Calculated properties

Formula & Space group & Case & Functional & Remark & Result & measured \\
\hline
zirconium disulfide & No. 14 & - & GFN1-xTB (tight binding) & - & volume 21.1 Å^3/atom & - \\
2H-zinc selenide & - & - & revPBE & - & volume 24.2 Å^3/atom & volume = 22.39 Å³/atom (diffraction) \\
Pb3Nb2SnO9 & No. 99 & - & PBE & doubtful: it includes the strain energy of another functional's geometry & formation enthalpy -1.71 eV per atom & - \\
Fe2CoNi & P4/mmm & - & PBE & - & minimum optical phonon frequency ω_min at the Γ point (imaginary modes negative) 173.3 cm-1 & - \\
Ba2TiPbO6 & No. 38 & - & MACE-MPA-0 (machine-learned potential) & - & formation enthalpy -2.52 eV per atom & - \\
HfTaSi2 & No. 166 & uniaxial [11-20] strain of +2% & LDA (VWN) & - & mean density of states in a window of roughly ±0.2 eV centred on EF 0.551 states/eV per atom; average band velocity magnitude at EF 4.666 10⁵ m/s & - \\
KTlI2 & No. 164 & - & HSE06 & - & computed E_gap 3.51 eV & - \\
Ga4TeSe2S & No. 156 & - & PBE+D3(BJ) & - & unit cell dimension a 3.810 angstrom; cell length c 15.97 angstrom; density ρ 4.934 g cm⁻³; avg. NN distance rNN 2.466 angstrom & - \\
Hf2NbVN4 & C2/m & +1.6% uniaxial strain along [010] & PBEsol & - & unit cell dimension a 10.10 angstrom; lattice constant b 3.166 angstrom; cell length c 5.373 angstrom; density ρ 10.92 g cm⁻³; avg. NN distance rNN 2.163 angstrom; shortest N–neighbor distance in the first coordination shell 2.151 angstrom & - \\
vanadium disulfide & No. 205 & -1% (001) biaxial strain & CHGNet 0.3.0 (machine-learned potential) & - & volume 15.9 Å^3/atom & - \\
Fe3CoNi3 & No. 8 & - & EAM (force field) & - & volume 11.2 Å^3/atom & - \\
AgCuAl & No. 12 & +3% (001) biaxial strain & EAM (force field) & doubtful: it relaxed to a cell whose proportions differ from the given one's by over 8% & energy difference ΔE with respect to the unstrained lattice 9.628 meV atom⁻¹; direction-averaged in-plane stress σip (positive for tension) 3.126 GPa & - \\